w-BN (P63mc), -1.5% uniaxial strain along [0001] by GW (G0W0@PBE) => calculated minimum direct band gap 10.35 eV [measured: BN (hexagonal (h-BN), P63/mmc): smallest direct gap = 6.45 eV (film, doped, 300 K, photocurrent excitation spectroscopy)]
KHF2 (I4/mcm), +1.5% uniaxial strain along [100] by LDA => εs 5.3
MnS (Cmc21, No. 36) by r²SCAN => Debye temperature (elastic) 275.1 K [measured: MnS (NaCl type, Fm-3m): Debye temperature = 419 K (from elastic constants)]
MnFePdNi5 (P4/mmm, No. 123), under biaxial strain of -2.25% in the (001) plane by GGA-PBEsol => atomic volume 11.1 A^3/atom
SrH2 (Fm-3m) by SevenNet-0 (machine-learned potential) => atomic volume 16.7 A^3/atom [measured: SrH2 (Pnma): volume = 14.93 Å³/atom (293 K, diffraction)]
TiNbAl6 (C2/m) by r²SCAN (remark: doubtful: it includes the strain energy of another functional's geometry) => formation enthalpy -0.46 eV/atom
Sr2HfZrO6 (Fm-3m, No. 225) by GGA-PBEsol (remark: doubtful) => hole effective mass (harmonic mean over directions) 1.250 m_0
In3AlP3As (P3m1, No. 156), uniaxial strain ∥ [0001]: +0.75% by r²SCAN => conduction-band effective mass 0.10 m_0
α-Li2O, under biaxial strain of -2% in the (111) plane by GW (G0W0@PBE) => calculated energy band gap 7.38 eV [measured: unstrained Li2O (Fm-3m): band gap = 8.0 eV (single crystal)]
wurtzite ZnTe (P63mc, No. 186) by GGA-PBEsol => B0 50 GPa [measured: ZnTe (cubic ZnS type, F-43m): bulk modulus = 51 GPa (mean cation polyhedral modulus, equals crystal's by symmetry)]
wurtzite ZnO (P63mc) by GW (G0W0@PBEsol) => calculated minimum direct band gap 2.113 eV [measured: band gap = 3.37 eV (wurtzite, bulk)]
V2WMoS8 (P-6m2, No. 187) by LDA => density of states within about 0.4 eV of the Fermi energy 0.389 states/eV per atom, highest spin moment of any atom 0.000 Bohr magnetons
TiWO5 (Amm2, No. 38) by LDA => atomic volume 12.6 A^3/atom
TiSiC2 (P63mc, No. 186) by PET-MAD-S 1.6+D3(BJ) (machine-learned potential) => atomic volume 11.6 A^3/atom
Hf2Ru2VN5 (I4/mmm, No. 139) by LAK => calculated energy band gap 0.00 eV
Sn3GeS4Se4 (P-3m1, No. 164) by r2SCAN+D3(BJ) => calculated energy band gap 0.42 eV